Task: estimate the LDA result for Ti3Co2Ga in #123.
Answer: mean atomic volume 13.1 Å³ per atom

Task: estimate the LDA result for B2 RuAl (-2.4% uniaxial strain parallel to [001]).
Answer: computed bandgap 0.00 eV
Experimentally, unstrained RuAl (Pm-3m) has a band gap of 0 eV (metallic, no gap).

Q: What does PET-OMAD-S (machine-learned potential) give for In2GaAlP3Sb in #8 (biaxial ε∥ = +2%, (001) plane) (remark: without LO-TO splitting)?
A: The highest-frequency Γ mode without LO–TO splitting is 370 cm^-1.

Q: What does LDA (VWN) give for Sn2CuIn in #123 (remark: doubtful)?
A: The mean Fermi velocity ⟨vF⟩ is 9.914 10⁵ m/s.

Task: estimate the GGA-PBEsol result for Au2ZnIn2Se4S in #8.
Answer: ⟨dNN⟩ (Au site, 4-fold coordination) 2.561 Å

Q: What does r²SCAN give for Cd2SnGeP4 in #82?
A: The mean atomic volume is 24.0 Å³ per atom.

Task: estimate the r²SCAN result for CsRb2KS2 in P-4m2.
Answer: computed bandgap 2.35 eV

Q: What does r²SCAN give for Hg2SSe in #25?
A: The crystallographic density Dx is 7.662 g/cm3, the mean nearest-neighbor separation is 2.608 Å, the lattice parameter along the a axis is 4.283 Å, the b-axis lattice constant is 4.283 Å, the c-axis length is 18.15 Å and the ⟨dNN⟩ (Hg site, 4-fold coordination) is 2.623 Å.

Task: estimate the OFR2 result for RhIn2 in #225.
Answer: formation enthalpy -0.36 eV atom⁻¹

Q: What does LDA give for Li2NaTaS4 in #111 (biaxial ε∥ = +3%, (001) plane)?
A: The ΔE vs. the undeformed cell is 4.749 meV/atom and the mean in-plane normal stress in the tension-positive convention is 0.808 GPa.

Task: estimate the HSE result for GaAlN2 in R3m (+2.4% biaxial strain in the (0001) plane).
Answer: computed bandgap 3.65 eV

Q: What does GGA-PBEsol give for Sr2Ni4SiGe3 in Amm2?
A: The longitudinal wave velocity of the polycrystalline aggregate is 4.669 km s⁻¹, the transverse sound velocity vt of the polycrystalline aggregate is 2.586 km s⁻¹ and the Debye characteristic temperature from elastic data is 333.4 K.